How well do first-principles methods describe C15 HfCo2?

### Formation energy
| source | value | notes |
|---|---|---|
| r2SCAN+rVV10, corrected for spin-orbit coupling | -0.291 eV/atom | calculated |
| DFT-LDA | -0.455 eV/atom | calculated |
| optB86b-vdW | -0.39 eV/atom | calculated |
| PET-OMATPES (a learned potential that was trained on r2SCAN), at its own relaxed structure and not DFT's | -0.292 eV/atom | calculated |
| HSE06 hybrid DFT | -0.171 eV/atom | calculated |
| r2SCAN meta-GGA | -0.276 eV/atom | calculated |
| r2SCAN+D3 | -0.287 eV/atom | calculated |
| r2SCAN+D4 | -0.266 eV/atom | calculated |
| vdW-DF-cx | -0.398 eV/atom | calculated |
| DFT (PBE) | -0.363 eV/atom | calculated |
| BEEF-vdW, with its ensemble's spread | -0.328 eV/atom | calculated |
| PBE0 | -0.176 eV/atom | calculated |
| PBE+D3 | -0.391 eV/atom | calculated |
| DFT (PBEsol) | -0.407 eV/atom | calculated |
| experiment | -118.2 kJ/mol, or -0.4084 eV/atom | formation enthalpy, 298 K, direct synthesis calorimetry |

### Bulk modulus
| source | value | notes |
|---|---|---|
| PET-OMat-S (machine-learned potential) | 169.1 GPa | calculated |
| r2SCAN meta-GGA | 184 GPa | calculated |
| DFT (PBEsol) | 192.3 GPa | calculated |
| experiment | 167 GPa | - |

### Debye temperature
| source | value | notes |
|---|---|---|
| DFT (PBEsol) | 404.9 K | calculated |
| PET-OMat-S (machine-learned potential) | 340.6 K | calculated |
| r2SCAN meta-GGA | 380 K | calculated |
| experiment | 368 K | from elastic constants |